## zincblende AlAs, -0.75% (110) biaxial strain
DFT-PBEsol results
volume per atom: 22.7 Å³ per atom
observed: unstrained AlAs (F-43m): volume = 22.67 Å³/atom (diffraction)